hexagonal Sn$_{2}$PbTe$_{3}$ (tin lead telluride) in No. 182 was studied in HSE, where its V/N equals 33.6 Å³/atom.
hexagonal V-Al compound VAl$_{2}$ in No. 191 was studied in HSE, where its V/N equals 14.4 Å³/atom.
cubic Hf-Sc-Ta compound HfScTa$_{4}$ in No. 216 was studied in GGA-PBEsol, where its V/N equals 19.7 Å³/atom.
Fr2BaSrF6 in Fm-3m was studied in OFR2, where its V/N equals 23.2 Å³/atom.
monoclinic Ag1 Ga1 O8 Se2 in No. 12 (biaxially strained by -1% in the (001) plane) was studied in MACE-MPA-0 (machine-learned potential), where its V/N equals 14.9 Å³/atom.
K2SeS in P63mc (+3% biaxial strain in the (0001) plane) was studied in MACE-MPA-0 (machine-learned potential), where its V/N equals 35.2 Å³/atom.
Within rVV10, FePd3 in P4/mmm is found to have a V/N of 15.1 Å³/atom.
Within SG4, rhombohedral Zn$_{3}$Ga$_{2}$Se$_{6}$ (zinc gallium selenide) in No. 146 (+2% axial strain in the [0001] direction) is found to have a V/N of 23.6 Å³/atom.
monoclinic Ag2 Ca1 S2 Se2 Si1 in No. 5 was studied in HSE, where its V/N equals 23.3 Å³/atom.
Within SOGGA, KNa2Au3SbP in R3m is found to have a V/N of 23.8 Å³/atom.
Within GGA-PBEsol, tetragonal InAs (indium arsenide) in No. 136 is found to have a V/N of 29.8 Å³/atom. In experiments on InAs (F-43m), the volume is 27.79 Å³/atom (diffraction).
trigonal Hf1 S1 Se7 Sn3 in No. 156 (biaxially strained by -1.2% in the (0001) plane) was studied in r2SCAN+D3(BJ), where its V/N equals 25.2 Å³/atom.
GaAl2P3 in P3m1 was studied in GFN1-xTB (tight binding), where its V/N equals 21.8 Å³/atom.
tetragonal MgLi$_{2}$TiSe$_{4}$ (magnesium lithium titanium selenide) in No. 82 was studied in HSE, where its V/N equals 24.8 Å³/atom.
Within PET-OMAD-S (machine-learned potential), triclinic Li2 Mg1 S1 Se3 Si1 in No. 1 is found to have a V/N of 22.5 Å³/atom.
Within r2SCAN+D3(BJ), orthorhombic Ta$_{2}$NbVS$_{8}$ (tantalum niobium vanadium sulfide) in No. 25 is found to have a V/N of 19.2 Å³/atom.